Calculated properties

With MACE-MPA-0 (machine-learned potential), we obtain for the (100) surface of Zr2Ni2In (P4/mbm) (3.6 Å film) a surface energy γ of 1.74 J/m².

With HSE06@PBE, we obtain for a (001)-oriented film of KF (potassium fluoride) (approximately 14 Å thick) an ionization potential (IP) of 7.79 eV.

Calculations on an atomically thin sheet of Pb3BiSb5Te12 with r2SCAN meta-GGA yield a theoretical VBM–CBM gap of 1.06 eV.

With DFT (PBE), we obtain for a neutral Zn-on-Mg antisite in trigonal MgZnO2 (P3m1) (supercell size: 36 atoms) a mean outward displacement of first-shell atoms from the defect site of 0.015 Å and a largest displacement of a host atom of 0.026 Å.

With MACE-MPA-0 (machine-learned potential), we obtain for Si5Ge3 (P-43m) a mean atomic volume of 21.4 Å³ per atom.

Calculations on AlGa4AsSb4 (Cm) with r2SCAN meta-GGA yield a formation energy of -0.26 eV/atom.

Calculations on a neutral Mg vacancy (site 1 of 2) in Mg (R-3m) (27-atom cell) with DFT (PBE) yield a density of states within about 0.4 eV of the Fermi energy of 0.458 states/eV per atom.

Calculations on a neutral Hf vacancy in HfO2 (P42/nmc) (24-atom cell) with r2SCAN meta-GGA yield a mean outward displacement of first-shell atoms from the defect site of 0.026 Å and a largest displacement of a host atom of 0.291 Å.

With PBE+D3(BJ), we obtain for a sheet of InTe (P-6m2) (1 layer) an average nearest-neighbor distance ⟨d_NN⟩ of 2.823 Å, a geometric thickness (center to center of the outermost atoms) of 5.608 Å and a unit-cell parameter a of 4.308 Å.

Calculations on cubic Ba2AgSb(110) (Fm-3m) (11.6 Å thick film) with HSE06@PBE yield an electron affinity of 2.44 eV.

Calculations on rhombohedral BiSbSTe2 (R3m) with PBE+D3(BJ) yield a mean atomic volume of 29.4 Å³ per atom.

Calculations on Y2Sc3N5 (C2/m) with DFT (PBEsol) yield an avg. distance from Y to its 6 NNs of 2.364 Å.

Calculations on orthorhombic Ca3Au(010) (Pnma) (9.7 Å thick film) with DFT (PBEsol) yield a density of states within about 0.2 eV of the Fermi energy of 0.905 states/eV per atom.

Calculations on the (110) surface of half-Heusler NbRuSb (F-43m) (10.9 Å film) with revPBE yield a work function of 3.78 eV.

With PBEsol+D3(BJ), we obtain for a sheet of Bi3SbSe2Te4 (Cm) (2 layers) (remark: doubtful) an ionization potential (IP) of 5.87 eV.

With r2SCAN meta-GGA, we obtain for orthorhombic WMo2(001) (Cmcm) (6.7 Å thick film) a work function of 4.81 eV.

With PBE0@PBE, we obtain for orthorhombic LaTaN2O (Fmmm) a theoretical smallest valence-to-conduction band gap at the same k-point of 2.492 eV. In the lab, LaTaN2O (alloy, Imma) shows a band gap of 2.0 eV (optical measurement).

With DFT (PBE), we obtain for rhombohedral Hf2CuAl3 (R-3m) a density of states within about 0.4 eV of the Fermi energy of 0.680 states/eV per atom.

With DFT (PBE), we obtain for monoclinic AlGaAs2(010) (Cm) (9.9 Å thick film) (remark: doubtful: it includes the strain energy of another functional's geometry) a surface energy γ of 0.56 J/m².

With DFT (PBE), we obtain for the (0001) surface of β-Ge3N4 (P63/m) (7.8 Å film) a surface energy γ of 1.94 J/m².

Calculations on L12 Fe3Pt (Pm-3m) with EAM (force field) yield a mean atomic volume of 11.9 Å³ per atom. Measurements on it find a volume of 12.97 Å³/atom (diffraction).

Calculations on an atomically thin sheet of γ-indium monoselenide (R3m) (number of layers: 1) with PBE+D3(BJ) yield a formation energy of -0.41 eV/atom.

With DFT (PBEsol), we obtain for a neutral Te-site vacancy (next to 3 Cd and 3 Mg) in rhombohedral CdMg4SeTe4 (R-3m) (supercell size: 30 atoms) a density of states within about 0.4 eV of the Fermi energy of 0.141 states/eV per atom.

Calculations on a neutral Ga-on-Al antisite (site 2 of 2) in orthorhombic GaAl2N3 (Cmc2_1) (supercell size: 48 atoms) with WC yield a theoretical largest spacing between adjacent energy levels near the Fermi level of 3.357 eV and a theoretical energy gap between occupied and unoccupied states of 3.357 eV. Experimentally, GaAl2N3 (alloy, P63mc) has a band gap of 4.87 eV (film, optical transmittance and reflectance).

With SCAN, we obtain for monoclinic Ti3MoSe4Te3S (Pm) a density of states within about 0.4 eV of the Fermi energy of 0.538 states/eV per atom.

Calculations on bcc iron(001) (5.6 Å thick film) with DFT (PBEsol) yield a theoretical VBM–CBM gap of 0.00 eV. Experimentally, bulk Fe (Im-3m) has a band gap of 0 eV (a metal, no gap).

Calculations on rhombohedral V3Cr3Si2 (R32) with SCAN yield a density of states within about 0.4 eV of the Fermi energy of 0.535 states/eV per atom.

Calculations on monoclinic WMo(100) (C2/m) (4.4 Å thick film) with r2SCAN meta-GGA yield a surface energy γ of 3.14 J/m².

With r²SCAN+D3(BJ), we obtain for an atomically thin sheet of orthorhombic WMoSSe3 (Pmn2_1) (2 layers thick) a theoretical VBM–CBM gap of 1.17 eV.

Calculations on a P dopant on an O site (site 1 of 6) in monoclinic GaAl3O6 (Cm) (substituted fraction x = 1/18) with DFT-LDA yield a cell spin magnetic moment of 1 μB and a maximum site-projected spin moment of 0.602 μB.

Calculations on the (110) surface of HfZrO4 (I41/a) (5.4 Å film) with PET-MAD-S 1.6 (machine-learned potential) yield a surface energy γ of 1.92 J/m².

With DFT (PBE), we obtain for cubic MoCoSi(110) (F-43m) (9.8 Å thick film) a magnetic moment per atom of 0.00 μ_B/atom.